Task: estimate the PET-MAD-S 1.6 (machine-learned potential) result for NaSnN [P63mc] (-2% uniaxial strain along [0001]).
Answer: volume 17.3 Å³ per atom
In experiments on unstrained NaSnN (P63mc), the volume is 17.44 Å³/atom (220 K, diffraction).

Q: What does PET-OMAD-S (machine-learned potential) give for RbKTiCl6 [F-43m, No. 216] (uniaxial [001] strain of +1%, laterally clamped)?
A: The energy relative to the unstrained cell is 0.172 meV/atom and the uniaxial stress, positive in tension is 0.206 GPa.

Q: What does DFT (PBEsol) give for Ba3Fe2O5Se [P4/mmm, No. 123]?
A: The density is 6.253 g/cm³, the mean distance to the nearest neighbour is 2.290 Å, the lattice constant a is 3.946 Å, the lattice constant c is 11.64 Å and the mean distance from the Se site to its 22 nearest neighbours is 3.815 Å.

Task: estimate the DFT-LDA result for a sheet of WReO6 (remark: doubtful).
Answer: work function 6.05 eV

Task: estimate the optB88-vdW result for BiGaSeTe2 [R3m, No. 160] (remark: doubtful: the cell is unstable against strain in DFT).
Answer: elastic constant C11 15.32 GPa, elastic constant C12 71.94 GPa, elastic constant C13 18.69 GPa, elastic constant C33 27.86 GPa and elastic constant C44 -32.50 GPa

Q: What does HSE06@PBE give for BaSrZr2O6 [P4/mmm] (+1.8% shear strain between [100] and [001])?
A: The calculated smallest direct gap is 5.102 eV.

Q: What does DFT-LDA give for CdIn4As4S [R3m] (+1% biaxial strain in the (10-10) plane)?
A: The volume is 27.4 Å³ per atom.

Q: What does MACE-MPA-0+D3(BJ) (machine-learned potential) give for TaNb3P4 [Pmm2]?
A: The formation energy is -1.05 eV per atom.

Q: What does HSE06@PBE give for NaLaZr2O6 [Imm2, No. 44] ((001) biaxial strain, ε∥ = +3.6%, ε⊥ = 0)?
A: The calculated smallest direct gap is 5.656 eV.

Q: What does PBE+rVV10L give for Ge2Sb2Se5 [P-3m1, No. 164] (remark: doubtful: the gap is so narrow that the bands may be crossed or inverted)?
A: The calculated band gap is 0.05 eV.

Task: estimate the HSE06@PBE result for WO3 [Cmcm, No. 63] (strained +3% in shear between [001] and [100]).
Answer: calculated band gap 2.94 eV
As measured, unstrained WO3 (monoclinic, P21/c) has a band gap of 2.8 eV.

Q: What does DFT-LDA give for hexagonal Ni2In [P63/mmc, No. 194]?
A: The density of states within about 0.2 eV of the Fermi level is 0.687 states/eV per atom.

Q: What does DFT (PBEsol) give for Cs2Au2Br3Cl3 [Fmm2, No. 42]?
A: The lattice constant a is 10.71 Å, the lattice constant b is 10.92 Å, the lattice constant c is 10.67 Å, the density is 5.353 g/cm³ and the mean distance to the nearest neighbour is 2.656 Å.

Q: What does DFT (PBEsol) give for BaYCuCoO5 [P4mm, No. 99] (+3% uniaxial strain parallel to [100])?
A: The largest spin moment on one atom is 0.202 μB and the uniaxial stress, positive in tension is 5.533 GPa.

Q: What does GFN1-xTB (tight binding) give for rock-salt TiN [Fm-3m] (-3% uniaxial strain along [001])?
A: The volume is 9.1 Å³ per atom.
When unstrained TiN (Fm-3m) is measured, the volume is 9.49 Å³/atom (diffraction).

Task: estimate the DFT (PBEsol) result for TiCoNiAl [P4mm, No. 99].
Answer: resistivity times mean free path, ρλ (in the basal plane) 10.40 10⁻¹⁶ Ω m² and resistivity times mean free path, ρλ (along c) 6.662 10⁻¹⁶ Ω m²

Task: estimate the DFT (PBE) result for Mn2FeCo3Ni6 [Pmm2, No. 25].
Answer: magnetic moment 1.41 μB per atom

Q: What does HSE06@PBE give for orthorhombic tridymite (SiO2) [C2221, No. 20] (+2% biaxial strain parallel to (001))?
A: The calculated band gap is 7.21 eV.
Experiment gives unstrained SiO2 (phase not stated) a band gap of 9.0 eV (indirect).

Task: estimate the DFT (PBE) result for A15 Nb3Si.
Answer: density 7.638 g/cm³, mean distance to the nearest neighbour 2.630 Å, lattice constant a 5.110 Å and mean distance from the Si site to its 12 nearest neighbours 2.856 Å
When it is measured, a = 5.12 Å (A15, metastable, made by explosive compression). When Nb3Si (hexagonal) is measured, the density is 7.8 g/cm³.

Task: estimate the r2SCAN meta-GGA result for Ni3O4 [Fd-3m] (+2% biaxial strain in the (001) plane).
Answer: volume 9.4 Å³ per atom

Q: What does DFT (PBEsol) give for BaSrHfZrO6 [P4/nmm] (+4.5% shear strain between [001] and [110])?
A: The energy relative to the unstrained cell is 7.399 meV/atom and the shear stress is 3.715 GPa.

Q: What does vdW-DF give for RuNi2Ge [Fm-3m, No. 225] (at the lattice parameters of RuNi2Cd)?
A: The calculated band gap is 0.00 eV.

Task: estimate the DFT (PBEsol) result for TaNbCN [P4/mmm, No. 123] (-2.4% biaxial strain parallel to (100)).
Answer: volume 10.4 Å³ per atom

Task: estimate the HSE06 hybrid DFT result for MgGeN2 [P3m1, No. 156] (-1.6% uniaxial strain parallel to [0001]) (remark: doubtful: it includes the strain energy of another functional's geometry).
Answer: energy relative to the unstrained cell -1.086 meV/atom

Task: estimate the r2SCAN meta-GGA result for TaMo3C4 [Pm-3m, No. 221] (at the lattice parameters of TaTi3C4).
Answer: Poisson's ratio (Hill average) 0.278, longitudinal speed of sound in a polycrystal 7.764 km/s, transverse speed of sound in a polycrystal 4.305 km/s and elastic Debye temperature 653.4 K

Q: What does MACE-MPA-0 (machine-learned potential) give for Ca6CN2Te [P4/mmm]?
A: The volume is 21.1 Å³ per atom.

Task: estimate the DFT (PBE) result for LiCuS [P63/mmc, No. 194] (+1% biaxial strain parallel to (0001)) (remark: without LO-TO splitting).
Answer: highest zone-center phonon 344 cm⁻¹

Q: What does r2SCAN meta-GGA give for VO2(R) ((001) biaxial strain, ε∥ = +1%, ε⊥ = 0) (remark: doubtful)?
A: The calculated band gap is 0.00 eV.
When unstrained VO2 (P21/c) is measured, the optical gap is 0.6 eV (threshold of d-d transitions, optical absorption).

Task: estimate the r2SCAN meta-GGA result for Si4C3Ge [Amm2, No. 38] (uniaxial [010] strain of +2.4%, laterally clamped).
Answer: density of states within about 0.2 eV of the Fermi level 0.097 states/eV per atom, energy relative to the unstrained cell 6.701 meV/atom and uniaxial stress, positive in tension 7.017 GPa

Task: estimate the SevenNet-l3i5 (machine-learned potential) result for In2Al5P7 [I-4m2, No. 119].
Answer: lowest optical phonon at the zone centre (negative if imaginary) 55.14 cm⁻¹

Task: estimate the PET-OMat-S (machine-learned potential) result for Zr5C2N3 [C2/m, No. 12].
Answer: bulk modulus 232 GPa

Q: What does PET-MAD-S 1.6+D3(BJ) (machine-learned potential) give for S [P3121, No. 152]?
A: The shear modulus (Hill average) is 7.15 GPa, the Young's modulus (Hill average) is 18.39 GPa, the elastic constant C11 is 12.91 GPa, the elastic constant C12 is 4.82 GPa, the elastic constant C13 is 9.33 GPa and the elastic constant C33 is 105.3 GPa.
Experiment gives S (Fddd) a Young's modulus of 19.5 GPa. Experiment gives S (amorphous, glassy) a shear modulus of 2.1 GPa (273 K).